{"compound": "Ga3AlAs2Bi2", "space_group": "Pm", "system": "Si substituting for Ga (site 3 of 3), 16.7% Si", "method": "WC", "density of states N(E) averaged over approximately E_F ± 0.4 eV [states/eV per atom]": 0.178}
{"compound": "GaAlN2 (gallium aluminum nitride)", "space_group": "P3m1, #156", "system": "(11-20)-oriented surface, film thickness 4.7 Å", "method": "vdW-DF", "ionization energy [eV]": 5.49}
{"compound": "K2TaNbO6 (potassium tantalum niobium oxide)", "space_group": "Fm-3m, #225", "method": "PBE", "conduction-band effective mass [m₀]": 0.40}
{"compound": "(110) rutile F2Zn surface", "system": "film thickness 13.6 Å", "method": "PBE", "surface energy γ [J m⁻²]": 0.37}
{"compound": "MgCdZnO3 (magnesium cadmium zinc oxide)", "space_group": "C2/m, #12", "method": "MACE-MPA-0 (machine-learned potential)", "V/N [A^3/atom]": 11.2}
{"compound": "Ge4Si", "space_group": "P-1", "system": "neutral Ge vacancy (site 4 of 4), 30-atom cell", "method": "WC", "calculated energy of the lowest unoccupied state relative to the highest occupied state [eV]": 0.000}
{"compound": "(010) monoclinic Cu2S3Sn surface", "system": "film thickness 17.5 Å", "method": "r2SCAN", "ionization energy [eV]": 5.01, "expt.": "Cu2S3Sn (Cc): ionisation energy = 5.18 eV (powder, photoemission yield spectroscopy)"}
{"compound": "(11-20) α-AlLiO2 surface", "system": "film thickness 12.7 Å", "method": "HSE06", "EA [eV]": 1.94}
{"compound": "Sn3N4 (tin nitride)", "space_group": "I-43d, #220", "method": "PBEsol", "calculated bandgap energy [eV]": 0.30, "expt.": "Sn3N4 (γ, spinel, Fd-3m): band gap = 1.55 eV"}
{"compound": "B1 AlAs", "method": "PBE", "incompressibility [GPa]": 81, "expt.": "AlAs (F-43m): bulk modulus = 74 GPa (X-ray diffraction in a diamond anvil cell)"}
{"compound": "AlGeInO6Sn", "space_group": "R3, #146", "method": "SevenNet-0 (machine-learned potential)", "Hill shear modulus [GPa]": 42.02, "polycrystalline Young's modulus (Hill) [GPa]": 113.5, "elastic stiffness constant C11 [GPa]": 230.8, "elastic stiffness constant C12 [GPa]": 118.8, "elastic stiffness constant C13 [GPa]": 86.96, "elastic stiffness constant C33 [GPa]": 142.5}
{"compound": "TiSnSe4 (titanium tin selenide)", "space_group": "P3m1, #156", "system": "point defect V_Sn[0], 24-atom supercell, referenced to the pure elements", "method": "SevenNet-0+D3(BJ) (machine-learned potential)", "formation energy E_f [eV]": 2.36}
{"compound": "MgZn2S3 (magnesium zinc sulfide)", "system": "(010) film, thickness ≈ 12 Å, indexed as {110} in the underlying cubic cell", "method": "revPBE+D3(BJ)", "EA [eV]": 3.02}
{"compound": "Ga3AlAs4 (gallium aluminum arsenide)", "space_group": "P3m1, #156", "system": "(11-20)-oriented surface, film thickness 4.1 Å", "method": "PBEsol", "remark": "doubtful: it includes the strain energy of another functional's geometry", "surface energy γ [J m⁻²]": 0.58}
{"compound": "Ti-Ta-Nb-Co compound TiTa2NbCo8", "space_group": "P3m1, #156", "system": "point defect V_Ta[0] (next to 12 Co, 3 Nb and 1 Ti), 36-atom supercell, referenced to the pure elements", "method": "PBEsol", "formation energy E_f [eV]": 2.60}
{"compound": "SnPtS4", "space_group": "C2/m", "method": "HSE06@PBE", "calculated bandgap energy [eV]": 1.23}
{"compound": "HgMnO3 (mercury manganese oxide)", "space_group": "Pm-3m, #221", "system": "point defect Hg_Mn[0], 40-atom simulation cell", "method": "PBE", "average outward relaxation of the first-neighbor shell around the defect [angstrom]": 0.160, "largest host-atom relaxation distance [angstrom]": 0.160}
{"compound": "MoSnS4 (molybdenum tin sulfide)", "space_group": "P-6m2, #187", "method": "r2SCAN+D3(BJ)", "a [angstrom]": 3.375, "lattice constant c [angstrom]": 12.19}
{"compound": "(11-20) B3InP2Sb2 surface", "space_group": "R3m, #160", "system": "film thickness 7.4 Å", "method": "HSE03", "ionization energy [eV]": 5.23}
{"compound": "AlFe2Si (aluminum iron silicide)", "space_group": "Fm-3m, #225", "method": "PBEsol", "a [angstrom]": 5.573, "ρ_calc [g/cc]": 6.400, "mean NN distance [angstrom]": 2.413, "shortest nearest-neighbor distance [angstrom]": 2.413}
{"compound": "WGeSi", "space_group": "I4mm", "method": "PBEsol", "density of states N(E) averaged over approximately E_F ± 0.4 eV [states/eV per atom]": 0.212}
{"compound": "Ni2TlS2 (nickel thallium sulfide)", "system": "(101) film, t ≈ 7 Å, outermost S atoms replaced with Se", "method": "r2SCAN+rVV10", "electron work function [eV]": 4.52}
{"compound": "Li3Ga2AlO6 (lithium gallium aluminum oxide)", "space_group": "C2/m, #12", "method": "PBE", "conduction-band effective mass [m₀]": 0.46}
{"compound": "La2ScS3 (lanthanum scandium sulfide)", "space_group": "Immm, #71", "method": "WC", "density of states N(E) averaged over approximately E_F ± 0.4 eV [states/eV per atom]": 0.562}
{"compound": "AgLiS (silver lithium sulfide)", "space_group": "Cmcm, #63", "system": "(100)-oriented surface, film thickness 6.8 Å", "method": "PBE+D3", "remark": "doubtful: it includes the strain energy of another functional's geometry", "surface energy γ [J m⁻²]": 0.58}
{"compound": "Ti-Ta-Al compound TiTaAl6", "space_group": "P4/mmm, #123", "system": "point defect Al_Ta[0], 32-atom simulation cell", "method": "PBEsol", "density of states N(E) averaged over approximately E_F ± 0.4 eV [states/eV per atom]": 0.326}
{"compound": "Co", "system": "(0001) film, t ≈ 12 Å, outermost Co atoms replaced with Cu", "method": "PBE", "density of states N(E) averaged over approximately E_F ± 0.2 eV [states/eV per atom]": 0.758, "spin polarization near E_F [%]": -55.78, "largest on-site spin moment [μB]": 1.651}
{"compound": "SnS (tin sulfide)", "space_group": "Pnma, #62", "system": "(110)-oriented surface, film thickness 9.4 Å", "method": "HSE06@PBE", "EA [eV]": 4.18, "expt.": "SnS (Pnma): electron affinity = 3.65 eV (single crystal, 300 K, XPS and IPES)"}
{"compound": "Cu2InAlO4", "space_group": "P-3m1", "system": "(10-10) surface, 10.6 Å film", "method": "r2SCAN+rVV10", "ionization energy [eV]": 4.92}
{"compound": "MgO (magnesium oxide)", "system": "point defect N_O, 1 out of 16", "method": "SevenNet-0 (machine-learned potential)", "substitutional energy [eV]": 5.18}
{"compound": "Mo", "system": "(001) film, t ≈ 8 Å, outermost Mo atoms replaced with W", "method": "PBE", "density of states N(E) averaged over approximately E_F ± 0.2 eV [states/eV per atom]": 1.349}
{"compound": "(100) AsNbP surface", "space_group": "C2/m, #12", "system": "film thickness 4.0 Å", "method": "MACE-MPA-0 (machine-learned potential)", "surface energy γ [J m⁻²]": 1.42}